Calculated properties

formula	space group	system	functional	remark	result	expt.
δ-TiH2	Fm-3m	-	WC	-	density of states within about 0.2 eV of the Fermi energy 0.579 states/eV per atom; average vF 1.916 10⁵ m/s	-
TiSi	Cmmm	+0.75% biaxial strain in the (001) plane	r2SCAN	-	density of states within about 0.2 eV of the Fermi energy 0.519 states/eV per atom; total energy per atom referenced to zero strain 1.139 meV per atom; average in-plane stress (σxx + σyy)/2 (tensile > 0) 1.657 GPa	-
NaTl-type LiAl	-	-	PBE	-	density of states within about 0.2 eV of the Fermi energy 0.175 states/eV per atom; average vF 5.499 10⁵ m/s	-
FeOCl	-	freestanding sheet	PBEsol	doubtful	density of states within about 0.2 eV of the Fermi energy 0.946 states/eV per atom	-
hcp Sc	P63/mmc	-	PBE	-	density of states within about 0.2 eV of the Fermi energy 2.021 states/eV per atom; Voigt–Reuss–Hill shear modulus 31.91 GPa; Hill-averaged Young's modulus 80.05 GPa; C11 100.2 GPa; C12 37.63 GPa; C13 28.21 GPa	shear modulus = 29.4 GPa (298 K), Young's modulus = 75.5 GPa (hcp), C11 = 95 GPa, C12 = 45.7 GPa (hcp, single crystal, 298 K), C13 = 29.4 GPa (single crystal)
HfTiGeSi3	C2	+1.2% biaxial strain in the (001) plane	PW91	-	density of states within about 0.2 eV of the Fermi energy 0.352 states/eV per atom	-
Nb2Se3Te	-	freestanding sheet, +1% biaxial strain in its plane	r2SCAN	-	density of states within about 0.2 eV of the Fermi energy 0.775 states/eV per atom	-
SnSi3C2Ge2	Pm	at 5 GPa	GFN1-xTB (tight binding)	doubtful: it relaxed to a cell whose proportions differ from the given one's by over 8%	density of states within about 0.2 eV of the Fermi energy 0.212 states/eV per atom	-
Si5C3Ge2	R3m	+1% biaxial strain in the (0001) plane, other dimensions held	LDA	-	density of states within about 0.2 eV of the Fermi energy 0.224 states/eV per atom	-
Au5Sb	R32	+1.6% biaxial strain in the (0001) plane	PBEsol	doubtful	density of states within about 0.2 eV of the Fermi energy 0.246 states/eV per atom; total energy per atom referenced to zero strain 2.449 meV per atom	-
MoReS3Se	P3m1	+1.5% biaxial strain in the (0001) plane	optB88-vdW	-	density of states within about 0.2 eV of the Fermi energy 0.484 states/eV per atom	-
Zr2Nb3C2N3	I4mm	-	LDA	-	density of states within about 0.2 eV of the Fermi energy 0.375 states/eV per atom	-
PdNb2S4Se2	-	sheet	r2SCAN	-	density of states within about 0.2 eV of the Fermi energy 0.147 states/eV per atom	-
SiC	P63/mmc	-	PBE	-	density of states within about 0.2 eV of the Fermi energy 0.113 states/eV per atom	-
Pt-Ag-Li-In compound Pt4AgLiIn2	P4/mmm	on the lattice of Pt4AgCuIn2	PW91	-	density of states within about 0.2 eV of the Fermi energy 0.264 states/eV per atom	-
molybdenum hydride (MoH)	P42/mmc	on the lattice of TiH	optB86b-vdW	-	density of states within about 0.2 eV of the Fermi energy 0.684 states/eV per atom; average vF 4.321 10⁵ m/s	-
strontium chromium arsenide (SrCr2As2)	I4/mmm	+2.4% uniaxial strain along [001]	PBE	-	density of states within about 0.2 eV of the Fermi energy 0.660 states/eV per atom; maximum site-projected spin moment 2.453 Bohr magnetons; total energy per atom referenced to zero strain 1.834 meV per atom; uniaxial normal stress (compression negative) 1.299 GPa	SrCr2As2 (I4/mmm): ordered moment = 1.9 μB (for Cr, give or take 0.1, at 12 K, by neutron diffraction, on a polycrystal)
bismuth ruthenium iron oxide (Bi2RuFeO6)	R3	+2% biaxial strain in the (0001) plane	PBEsol	-	density of states within about 0.2 eV of the Fermi energy 0.658 states/eV per atom; electron spin polarization in an energy window around EF 19.00 %; maximum site-projected spin moment 3.610 Bohr magnetons; total energy per atom referenced to zero strain 7.193 meV per atom; average in-plane stress (σxx + σyy)/2 (tensile > 0) 4.965 GPa	-
lead germanide (PbGe7)	Pmm2	-	PBE	-	density of states within about 0.2 eV of the Fermi energy 0.091 states/eV per atom	-
GaGe	P63/mmc	-	PBE	-	density of states within about 0.2 eV of the Fermi energy 0.456 states/eV per atom; average vF 11.13 10⁵ m/s	-
Ru-Fe-Pb compound Ru2FePb	Fm-3m	-	PBEsol	doubtful	density of states within about 0.2 eV of the Fermi energy 0.566 states/eV per atom; electron spin polarization in an energy window around EF 51.24 %	-
Ag2Cu3NiSn2	Pm	-2.4% biaxial strain in the (001) plane	AM05	-	density of states within about 0.2 eV of the Fermi energy 0.339 states/eV per atom	-
zinc lead selenide (ZnPbSe2)	P4mm	at 2 GPa	rVV10	-	density of states within about 0.2 eV of the Fermi energy 0.236 states/eV per atom; average vF 5.737 10⁵ m/s	-
zirconium titanium selenide (ZrTiSe4)	P2/m	-	PBE+D3(BJ)	-	density of states within about 0.2 eV of the Fermi energy 0.217 states/eV per atom	-